First-principles data

r2SCAN gives Ga2SbS4 in I4/m a frequency of the lowest Γ-point optical mode (negative values denote imaginary frequencies) of -37.09 1/cm.
r2SCAN+D3(BJ)-ATM gives Lu2Hf2O7 pyrochlore a calculated minimum direct band gap of 3.174 eV.
In the lab, ZnTe (F-43m) shows a band gap of 2.26 eV (bulk). evGW0@r2SCAN gives ZnTe in P6_3mc a calculated minimum direct band gap of 2.538 eV.
PBEsol predicts that TiGeO4 in I4_1/a has a largest normal-mode wavenumber at the simulation cell's Brillouin-zone center of 788.6 1/cm.
HSE03 gives KNa2TlBr4 in P2/m a calculated bandgap of 4.1 eV.
Experimentally, SrPd2 (Fd-3m) has a volume of 19.97 Å³/atom (diffraction). SevenNet-l3i5 (machine-learned potential) predicts that C15 SrPd2 has a mean atomic volume of 21 Å^3/atom.
r2SCAN gives SrPt2ZnMg in I-4m2 a mean atomic volume of 20 Å^3/atom.
SOGGA predicts that Sc2Nb2O7 in C2/m has a mean atomic volume of 14 Å^3/atom.
PET-OMAD-S (machine-learned potential) predicts that Sr3Ca3SnS8 in R-3m (+1.5% uniaxial strain along [11-20]) has a mean atomic volume of 26 Å^3/atom.
M08-HX predicts that ordered In0.6Al0.4As0.2Sb0.8 in R3m (at 4.5 GPa) has a calculated bandgap of 3.0 eV.
r2SCAN gives ordered PdAl0.5Ga0.5 in P4/mmm (remark: doubtful) a ΔH_mix relative to PdAl (Pm-3m) and PdGa (Pm-3m) of 5.618 meV/atom.
WC predicts that Na2TiCrS4 in P2/m (on the lattice of Na2TiCrSe4) has an electron spin polarization in an energy window around EF of 99.77 % and a largest atomic spin magnetic moment of 3.360 Bohr magnetons.